Calculated properties

We ran PBEsol on RbYS2 (R-3m) (-1% biaxial strain in the (0001) plane) and found that its volume is 26.0 Å³ per atom. When unstrained RbYS2 (R-3m) is measured, the volume is 26.95 Å³/atom (302 K, diffraction).
When V3Ge (Pm-3n) (on the lattice of V3Sn) is calculated with LDA (VWN), the density of states within about 0.2 eV of the Fermi level is 1.561 states/eV per atom.